Calculated properties

r2SCAN meta-GGA gives ordered Zn0.5Hg0.5GeO3 [R3] (remark: without LO-TO splitting) a highest phonon wavenumber at q = 0 (without LO–TO splitting) of 733 cm^-1.
PET-OMat-S (machine-learned potential) predicts that Hf3ZrCN3 [Pm-3m] ((110) plane strained biaxially by +1.6%) (remark: without LO-TO splitting) has a highest phonon wavenumber at q = 0 (without LO–TO splitting) of 557 cm^-1.
rVV10 gives Hg3Ga3S3Te2Se [P31m] (remark: without LO-TO splitting) a highest phonon wavenumber at q = 0 (without LO–TO splitting) of 324 cm^-1.
GGA-PBEsol gives GaAl2B2Sb5 [R3m] (-0.5% [0001] uniaxial strain) (remark: without LO-TO splitting) a highest phonon wavenumber at q = 0 (without LO–TO splitting) of 569 cm^-1.
SevenNet-0 (machine-learned potential) predicts that InSnSb [P3m1] (-1.5% uniaxial strain along [0001]) (remark: without LO-TO splitting) has a highest phonon wavenumber at q = 0 (without LO–TO splitting) of 102 cm^-1.
HSE06 hybrid DFT gives MgVPd2 [P4/mmm] (remark: without LO-TO splitting) a highest phonon wavenumber at q = 0 (without LO–TO splitting) of 283 cm^-1.
PET-OMat-S (machine-learned potential) predicts that MnCo2AuN [P4/mmm] (remark: without LO-TO splitting) has a highest phonon wavenumber at q = 0 (without LO–TO splitting) of 518 cm^-1.
GGA-PBEsol gives Ti2Ru3Al [P4/mmm] ((001) plane strained biaxially by +3.6%) (remark: without LO-TO splitting) a highest phonon wavenumber at q = 0 (without LO–TO splitting) of 372 cm^-1.
GGA-PBEsol gives lead diselenide [Pa-3] ((111) plane strained biaxially by +1.2%) (remark: without LO-TO splitting) a highest phonon wavenumber at q = 0 (without LO–TO splitting) of 264 cm^-1.
GGA-PBEsol predicts that ordered YAgZn0.5Hg0.5Ga2 [C222] (remark: without LO-TO splitting) has a highest phonon wavenumber at q = 0 (without LO–TO splitting) of 272 cm^-1.
PET-OMAD-S (machine-learned potential) gives Au2In2Sb [P-3m1] (-4.5% [11-20] uniaxial strain) (remark: without LO-TO splitting) a highest phonon wavenumber at q = 0 (without LO–TO splitting) of 145 cm^-1.
r2SCAN meta-GGA gives ZnHfN2 [R-3m] (remark: without LO-TO splitting) a highest phonon wavenumber at q = 0 (without LO–TO splitting) of 643 cm^-1.
GGA-PBEsol gives CaCuP [P6_3/mmc] (remark: without LO-TO splitting) a highest phonon wavenumber at q = 0 (without LO–TO splitting) of 311 cm^-1.
SevenNet-0+D3(BJ) (machine-learned potential) predicts that CsRbAgSb [P21/m] (remark: doubtful: it relaxed to a cell whose proportions differ from the given one's by over 8%; without LO-TO splitting) has a highest phonon wavenumber at q = 0 (without LO–TO splitting) of 186 cm^-1.
r2SCAN+D3(BJ) gives CsRb2MgBr5 [Immm] (+1.5% biaxial strain in the (100) plane) (remark: without LO-TO splitting) a highest phonon wavenumber at q = 0 (without LO–TO splitting) of 261 cm^-1.
DFT-LDA predicts that boron monophosphide [P-6m2] (-2% [1-100] uniaxial strain) (remark: without LO-TO splitting) has a highest phonon wavenumber at q = 0 (without LO–TO splitting) of 1022 cm^-1. In experiments on unstrained BP (zinc blende, F-43m), the highest zone-centre phonon is 794 cm⁻¹ (300 K, Raman scattering).
GGA-PBEsol gives Cs2InBiI6 [R-3] (remark: without LO-TO splitting) a highest phonon wavenumber at q = 0 (without LO–TO splitting) of 111 cm^-1.
GGA-PBEsol gives ScTa3Nb4 [P4/mmm] (remark: without LO-TO splitting) a highest phonon wavenumber at q = 0 (without LO–TO splitting) of 222 cm^-1.
r2SCAN meta-GGA gives Ti6Al2O [P-3m1] (remark: without LO-TO splitting) a highest phonon wavenumber at q = 0 (without LO–TO splitting) of 482 cm^-1.
GGA-PBEsol predicts that SrAu2Zn [R-3m] (using the SrRh2Zn cell parameters) (remark: without LO-TO splitting) has a highest phonon wavenumber at q = 0 (without LO–TO splitting) of 200 cm^-1.
rev-vdW-DF2 predicts that Hf2CrIn [P4/mmm] (remark: without LO-TO splitting) has a highest phonon wavenumber at q = 0 (without LO–TO splitting) of 205 cm^-1.
r2SCAN+rVV10 predicts that HfSTe [P6_3mc] (remark: without LO-TO splitting) has a highest phonon wavenumber at q = 0 (without LO–TO splitting) of 285 cm^-1.
r2SCAN+D3(BJ) gives BeMn2O8 [P-3m1] (remark: without LO-TO splitting) a highest phonon wavenumber at q = 0 (without LO–TO splitting) of 1051 cm^-1.
r2SCAN+D3(BJ) gives Sn3S2Se4 [P3m1] (+1% [0001] uniaxial strain) (remark: without LO-TO splitting) a highest phonon wavenumber at q = 0 (without LO–TO splitting) of 325 cm^-1.
PET-OMat-S (machine-learned potential) predicts that NaInTe2 [P-3m1] (remark: without LO-TO splitting) has a highest phonon wavenumber at q = 0 (without LO–TO splitting) of 163 cm^-1.
SevenNet-l3i5 (machine-learned potential) predicts that ScMnPt2 [I4/mmm] (remark: without LO-TO splitting) has a highest phonon wavenumber at q = 0 (without LO–TO splitting) of 234 cm^-1.
GGA-PBEsol predicts that LaSb2B2N [I4/mmm] (remark: without LO-TO splitting) has a highest phonon wavenumber at q = 0 (without LO–TO splitting) of 1462 cm^-1.
GGA-PBEsol gives MgGa2PbN4 [I-42m] (on the lattice of MgGa2SnN4) (remark: without LO-TO splitting) a highest phonon wavenumber at q = 0 (without LO–TO splitting) of 630 cm^-1.
r2SCAN meta-GGA predicts that ZnS [R3m] (on the lattice of ZnSe) (remark: without LO-TO splitting) has a highest phonon wavenumber at q = 0 (without LO–TO splitting) of 284 cm^-1. Measurements on unstrained ZnS (F-43m) find a highest zone-centre phonon of 277 cm⁻¹ (Raman scattering at room temperature).
r2SCAN meta-GGA gives Ba3Ti2S6 [I4/mmm] (+1% (001) biaxial strain, out-of-plane dimension fixed) (remark: doubtful; without LO-TO splitting) a highest phonon wavenumber at q = 0 (without LO–TO splitting) of 381 cm^-1.
PET-OMat-S (machine-learned potential) predicts that CsNaAsH [P3m1] (remark: without LO-TO splitting) has a highest phonon wavenumber at q = 0 (without LO–TO splitting) of 1953 cm^-1.
MACE-MPA-0 (machine-learned potential) predicts that Ni2AgIn3 [Cmmm] (remark: without LO-TO splitting) has a highest phonon wavenumber at q = 0 (without LO–TO splitting) of 197 cm^-1.